Y2Nb2SiO9 (C2/m)
functional: PBEsol
formation energy per atom: -3.0 eV/atom

Al5P3As2 (C2)
functional: r2SCAN
atomic volume: 21 Å^3/atom

Cu3InSe6 (Cmmm)
functional: MACE-MPA-0 (machine-learned potential)
remark: without LO-TO splitting
top zone-centre optical mode: 270 cm-1

PbBiAsSe5 (P-1)
functional: PBEsol
atomic volume: 27 Å^3/atom

Cu3Se2 (R32)
functional: optB86b-vdW
density of states within about 0.2 eV of the Fermi energy: 0.827 states/eV per atom

In3As2Sb (Immm)
functional: PBEsol
density of states within about 0.2 eV of the Fermi energy: 0.532 states/eV per atom

3R-Lu2CCl2, +2% [1-100] uniaxial strain
functional: r2SCAN+D3(BJ)
atomic volume: 20 Å^3/atom

hydrogen bromide phase III, -2.4% equibiaxial strain in (001)
functional: PBEsol+D3(BJ)
electron effective mass m*: 0.34 m_e

MoNi7 (Fm-3m), -4.5% equibiaxial strain in (001)
functional: r2SCAN-L
net magnetic moment μ: 0.2 μB/atom

Mg2AsN3 (Cmc21), +3.38% shear, axes [100] and [001]
functional: HSE06+BSE
median optical transition energy: 7.793 eV

Hf3Zr3Ru4Ir2 (P4/mmm)
functional: PBEsol
density of states within about 0.4 eV of the Fermi energy: 0.584 states/eV per atom

In3Al2B3P8 (P222), +1% equibiaxial strain in (010)
functional: HSE06
calculated band-gap energy: 1.3 eV

Ca2Sc3O6 (C2/m)
functional: r2SCAN
volumetric mass density: 3.659 g/cm³
mean distance to the closest neighbouring atom: 2.168 Å
lattice parameter a: 5.483 Å
lattice parameter b: 9.474 Å
cell length c: 5.727 Å
β angle of the conventional unit cell: 108.4 deg

Ta2MoS2Se4 (P3m1)
functional: MS0
remark: doubtful: it includes the strain energy of another functional's geometry
formation energy per atom: -0.7 eV/atom

TiCo2PtAl2 (Amm2)
functional: MS-B86bl
remark: doubtful: it includes the strain energy of another functional's geometry
formation energy per atom: -0.8 eV/atom

Mg2Ir3Ga (R-3m)
functional: HSE06
incompressibility: 179 GPa

Nb3TiC2Ge2 (P3m1)
functional: PBEsol
atomic volume: 14 Å^3/atom

C23H6F10O2S2 (P-1), at 2 GPa
functional: rVV10
longest F–X distance (X = first-shell neighbor): 1.357 Å
(V − V0)/V0: -9.164 %

Mg2ZnHgSe4 (Cm), +1% uniaxial strain along [100]
functional: MACE-MPA-0 (machine-learned potential)
atomic volume: 27 Å^3/atom

C2H6Hg (P21/c), under 1 GPa pressure
functional: r2SCAN+D3(BJ)
remark: doubtful
electron effective mass m*: 1.27 m_e

Te2Se (R3m), +2.4% equibiaxial strain in (0001)
functional: PET-OMat-S+D3(BJ) (machine-learned potential)
atomic volume: 30 Å^3/atom

CrFe5Pd2 (I4/mmm)
functional: rVV10
remark: doubtful
atomic volume: 13 Å^3/atom

Ba3SSe2 (P-3m1), -1% equibiaxial strain in (11-20)
functional: PBEsol0
calculated band-gap energy: 3.4 eV

Ta2Ni5Pd5 (Pmmm)
functional: MS-PBEl
density of states within about 0.4 eV of the Fermi energy: 0.810 states/eV per atom

lanthanum cobaltite (LaCoO3) (R-3c), -0.5% equibiaxial strain in (0001)
functional: r2SCAN
lattice parameter a: 5.401 Å
cell length c: 13.02 Å
volumetric mass density: 7.449 g/cm³
mean distance to the closest neighbouring atom: 2.018 Å
distance from cobalt to the closest atom in its first coordination shell: 1.923 Å
longest Co–X distance (X = first-shell neighbor): 1.923 Å
experimental value: unstrained LaCoO3 (R-3c): density = 7280 kg/m³ (298 K, from lattice constants); unstrained LaCoO3 (perovskite, R-3c): a = 3.824 Å

MgAlInHfO6 (R3)
functional: PBE0
calculated direct band gap: 6.172 eV

In3GaTeSe3 (R3m)
functional: r2SCAN+D3(BJ)
calculated band-gap energy: 0.5 eV

CaSnC2O6 (R-3), +1.5% equibiaxial strain in (0001)
functional: HSE06
calculated band-gap energy: 4.9 eV

Sr2Cu3O5 (Cmmm)
functional: mBEEF
remark: doubtful: it includes the strain energy of another functional's geometry
formation energy per atom: -1.7 eV/atom

LaMnGe (P4/nmm), -2% [001] uniaxial strain
functional: BEEF-vdW
density of states within about 0.2 eV of the Fermi energy: 0.891 states/eV per atom
spin polarization near the Fermi level: -63.78 %
maximum atom-resolved spin moment: 2.176 μ_B
E_strain: 1.310 meV per atom
uniaxial stress (tension positive): -0.752 GPa
experimental value: unstrained LaMnGe (P4/nmm): ordered moment = 2.41 μB (for Mn, 280 K, neutron powder diffraction)

CoCu3 (Cmcm), spins up-down-up-down
functional: PBEsol
density of states within about 0.4 eV of the Fermi energy: 1.209 states/eV per atom
maximum atom-resolved spin moment: 0.001 μ_B
E − E(parallel-spin start): 214.7 meV per Co atom

MgCd2Y3Au2Ag (Amm2), Amm2 configuration, 33% heteroatomic pairs
functional: r2SCAN
atomic volume: 23 Å^3/atom